First-principles data

Formula & Space group & Method & Volume per atom [Å³ per atom] & observed \\
\hline
Rh4AgIn5 & P4/mmm & r2SCAN & 17.1 & - \\
Nb$_2$KCl$_{11}$ & P$\bar{1}$, triclinic & r2SCAN+rVV10 & 26.4 & - \\
RhNi$_2$W & Pnma, orthorhombic & r2SCAN & 12.5 & - \\
AmOF & R-3m & r2SCAN & 14.7 & - \\
HgPb$_4$F$_{10}$ & R$\bar{3}$m, rhombohedral & r2SCAN & 16.7 & - \\
ε′-Ag$_{17}$Mg$_{54}$ & - & r2SCAN & 20.4 & volume = 20.89 Å³/atom (diffraction) \\
InPdNiSc & F$\bar{4}$3m, cubic & r2SCAN & 16.3 & - \\
Hf$_4$GaS$_8$ & F$\bar{4}$3m, cubic & r2SCAN & 21.7 & - \\
PuCa$_2$KO$_6$ & R3, rhombohedral & r2SCAN+U & 15.7 & - \\
MgLa$_3$N & Pm$\bar{3}$m, cubic & r2SCAN+rVV10 & 27.5 & - \\
Ga$_3$InZn$_4$Ca$_2$ & P$\bar{4}$m2, tetragonal & r2SCAN & 19.7 & - \\
Mg2Pd3Sn & P-3m1 & r2SCAN & 16.4 & - \\